First-principles data

Task: estimate the r2SCAN result for CsRbNb2N4 (space group F-43m).
Answer: incompressibility 103 GPa

Q: What does PBEsol give for Ba2ZnNAs (space group P21/m)?
A: The harmonic average of the effective mass of holes over crystal directions is 0.269 m0, the shear modulus (VRH average) is 24.37 GPa, the modulus of elasticity (Hill average) is 62.33 GPa, the polycrystalline Poisson's ratio ν (Hill average) is 0.279, the vL (polycrystal) is 3.752 km s⁻¹ and the polycrystalline transverse sound velocity is 2.078 km s⁻¹.

Task: estimate the vdW-DF-cx result for a (010) slab of ordered Hg0.4Zn0.6S0.8Se0.2 (space group Cm) (3.9 Å thick film).
Answer: ionization potential (IP) 5.72 eV

Task: estimate the N12 result for a niobium-for-zirconium substitution (Nb(Zr)) in YZrMo4 (space group F-43m) (site fraction 1/4).
Answer: density of states within about 0.4 eV of the Fermi energy 0.838 states/eV per atom

Q: What does PBEsol give for Pt5In2 (space group Cccm)?
A: The theoretical bandgap energy is 0.00 eV.

Q: What does PBEsol give for a germanium-for-nitrogen substitution (Ge(N)) in cubic antiperovskite Sr3NBi (site fraction 1/7)?
A: The substitution energy E_sub is 2.99 eV.

Task: estimate the HSEsol result for a (010) slab of ordered Mg0.5Cd0.25Zn0.25S (space group Cm) (9.9 Å thick film).
Answer: theoretical bandgap energy 3.59 eV

Q: What does LDA give for a neutral vacant bromine site (Va(Br)) (5-fold site) in Rb2ZrBr6 (space group I4/m) (supercell of 36 atoms)?
A: The total magnetic moment per cell is 0.998 Bohr magnetons and the largest atomic spin magnetic moment is 0.284 Bohr magnetons.

Q: What does PBEsol give for a chromium-for-copper substitution (Cr(Cu)) in L12 PdCu3 (space group Pm-3m) (site fraction 1/24)?
A: The density of states within about 0.4 eV of the Fermi energy is 0.411 states/eV per atom, the DOS spin polarization near EF is 18.14 %, the total magnetic moment per cell is 3.185 Bohr magnetons and the largest atomic spin magnetic moment is 2.939 Bohr magnetons.

Task: estimate the HSE06 result for ordered NaSbSe0.5S1.5 (space group Pm).
Answer: theoretical bandgap energy 1.55 eV

Q: What does MS-PBEl give for a (10-10) slab of Sc2C (space group P-3m1) (8.5 Å thick film)?
A: The work function φ is 2.66 eV.

Q: What does HSE06 give for Pb4SnS4Se (space group Cm)?
A: The shortest nearest-neighbor distance is 2.830 Å.

Q: What does SCAN+rVV10 give for a sulfur-for-phosphorus substitution (S(P)) (next to 6 Hf and 3 Os) in HfOsP (space group P31m) (site fraction 1/9) (remark: doubtful: it includes the strain energy of another functional's geometry)?
A: The substitution energy E_sub is 1.15 eV.

Task: estimate the r2SCAN result for CdZn3O4 (space group Pm).
Answer: lattice parameter a 5.370 Å, b lattice parameter 3.304 Å and c lattice constant 5.823 Å

Q: What does HSE06 give for RbLiMoO4 (space group P63) (remark: doubtful)?
A: The harmonic average of the effective mass of holes over crystal directions is 4.864 m0.

Q: What does PBEsol give for Cr substituting for Ni in Ba3NiO4 (space group R-3c) (1 in 4) (remark: doubtful: two programs disagree under PBEsol)?
A: The total magnetic moment per cell is 8 Bohr magnetons and the largest atomic spin magnetic moment is 1.798 Bohr magnetons.

Q: What does PET-OMat-S (machine-learned potential) give for CoNi3 (space group P4/mmm)?
A: The volume per atom is 10.8 A^3/atom.

Q: What does r2SCAN give for a neutral As vacancy (4-fold site) in KMg2Cd2As3 (space group R-3m) (32-atom cell)?
A: The average nearest-neighbor outward relaxation at the defect site is -0.151 Å and the greatest distance moved by any host atom is 0.238 Å.

Task: estimate the LDA result for L21 FeCo2Ga.
Answer: magnetic moment per atom 1.23 Bohr magnetons per atom
Measurements on it find a saturation moment per atom of 1.26 μB.

Task: estimate the MS0 result for a (101) slab of AgF2 (space group I4/mcm) (3.7 Å thick film) (remark: doubtful: it includes the strain energy of another functional's geometry).
Answer: specific surface energy 0.27 J/m^2

Task: estimate the r2SCAN result for La2Pd3AgP4 (space group P-4m2).
Answer: formation energy -0.97 eV per atom

Q: What does LDA give for a (010) slab of Mg2Ag3In (space group Cmmm) (20.8 Å thick film) (remark: doubtful: it includes the strain energy of another functional's geometry)?
A: The specific surface energy is 1.03 J/m^2.

Q: What does PBEsol give for a copper-for-nickel substitution (Cu(Ni)) in Ru3IrNiAl5 (space group P4mm) (site fraction 1/4)?
A: The density of states within about 0.4 eV of the Fermi energy is 0.476 states/eV per atom.

Task: estimate the HSE06 result for a (010) slab of NbFeGe (space group Pnma) (7.6 Å thick film).
Answer: density of states within about 0.2 eV of the Fermi energy 0.317 states/eV per atom, DOS spin polarization near EF -18.39 % and largest atomic spin magnetic moment 3.228 Bohr magnetons